## tetragonal ordered AlP0.8As0.2 in I-4, neutral Al antisite on the As site (Al_As), calculated in a cell of 40 atoms
DFT (PBEsol) results
total magnetic moment per cell: 2 μ_B
maximum spin magnetic moment on a single atom: 0.196 μ_B

## orthorhombic LaCoAl4 in Pmma, neutral Al antisite on the Co site (Al_Co), calculated in a cell of 24 atoms
DFT (PBEsol) results
average DOS within approximately ±0.4 eV of the Fermi level: 0.448 states/eV per atom

## MoSTe in P-3m1, sheet, 2 layers
DFT (LDA) results
calculated band gap Eg: 0.8 eV

## 2H-tungsten ditelluride in P63/mmc
rev-vdW-DF2 results
calculated band gap Eg: 0.8 eV
lab value: WTe2 (6-layer polytype, Pmn21): band gap 0.03 eV (film, doped, 2 layers, 10 K, ARPES)